First-principles data

Ba2FeNbO6 (P4/mmm); PET-OMat-S (machine-learned potential); Hill-averaged shear modulus G_H: 87.40 GPa; polycrystalline Young's modulus (Hill): 216.7 GPa; stiffness matrix element C11: 273.3 GPa; stiffness matrix element C12: 88.94 GPa; stiffness matrix element C13: 86.32 GPa; stiffness matrix element C33: 195.2 GPa
SnGe3Si2Sb8 (No. 6); DFT-PBEsol; average DOS within approximately ±0.4 eV of the Fermi level: 0.316 states/eV per atom
Ta4WN5 (No. 187); PET-OMat-S (machine-learned potential); formation energy from the elements: -0.99 eV atom⁻¹
SrCaW2O6 (No. 123); DFT-PBEsol; formation energy from the elements: -2.41 eV atom⁻¹
isoferroplatinum (FePt3); optB88-vdW (remark: not the ground state; doubtful: it includes the strain energy of another functional's geometry); formation energy from the elements: -0.19 eV atom⁻¹ [observed: formation enthalpy = -82.6 kJ/mol, or -0.214 eV per atom (give or take 0.024)]
La2SbF2Cl (No. 99); DFT (r2SCAN) (remark: without LO-TO splitting); highest optical phonon frequency at Γ: 285 cm⁻¹
GeSiC2 (No. 187), [0001] axis strained uniaxially by +1%; PBE+D3(BJ); softest optical mode frequency at q = 0 (negative if unstable): 47.97 cm⁻¹; orientationally averaged electronic relative permittivity ε_r,∞: 9.008; directionally averaged long-wavelength refractive index: 3.001
cupric oxide (CuO) (No. 131); DFT-PBE; average DOS within approximately ±0.2 eV of the Fermi level: 0.563 states/eV per atom; mean Fermi velocity ⟨v_F⟩: 2.916 10⁵ m/s
cubic STO, under an applied pressure of 4 GPa; PET-MAD-S 1.6+D3(BJ) (machine-learned potential); atomic volume: 11.6 Å³ per atom [observed: SrTiO3 (Pm-3m) at ambient pressure: volume = 11.91 Å³/atom (diffraction)]
Cu2InGaO4 (P-3m1); HSEsol; calculated bandgap: 1.58 eV
PdIr (No. 166), under biaxial strain of +2.4% in the (0001) plane; PET-OMat-S (machine-learned potential); atomic volume: 15.3 Å³ per atom
Lu6Fe2In (No. 71); DFT-PBE; formation energy from the elements: -0.20 eV atom⁻¹
Pb2SSe (No. 38); DFT-PBE; average electron effective mass: 0.16 m_0
AgCuAu2Sn2 (No. 71), [001] axis strained uniaxially by -0.75%; PBE+rVV10L; average DOS within approximately ±0.2 eV of the Fermi level: 0.346 states/eV per atom
KSrCO3F (No. 187), [0001] axis strained uniaxially by +3%; CHGNet 0.3.0 (machine-learned potential); atomic volume: 17.0 Å³ per atom [observed: unstrained KSrCO3F (P-6m2): volume = 16.07 Å³/atom (293 K, diffraction)]
InBN2 (No. 115); HSE06@PBE; calculated minimum direct band gap: 1.800 eV
BaHgTe2 (No. 166); PET-MAD-S 1.6 (machine-learned potential) (remark: without LO-TO splitting); highest optical phonon frequency at Γ: 111 cm⁻¹
TiMoCo4 (F-43m); EAM (force field); atomic volume: 13.1 Å³ per atom
LuSeF (No. 166); SevenNet-l3i5 (machine-learned potential); atomic volume: 20.2 Å³ per atom
InGaO3 II, under biaxial strain of -1% in the (0001) plane; HSE06@PBE; calculated bandgap: 3.24 eV [observed: unstrained InGaO3 (β-Ga2O3 type, C2/m): band gap = 3.3 eV (approximate)]
LiCaSn (No. 187); r2SCAN+SOC; average DOS within approximately ±0.2 eV of the Fermi level: 0.361 states/eV per atom
aluminium iodide (AlI3), 2D form; DFT (r2SCAN); IP: 6.47 eV
Li2Sn2C3 (No. 160), under an applied pressure of 4 GPa; PET-OMat-S (machine-learned potential); atomic volume: 13.7 Å³ per atom
Y2Co8GaAl (No. 65); DFT-PBEsol; magnetic moment per atom: 0.67 μB/atom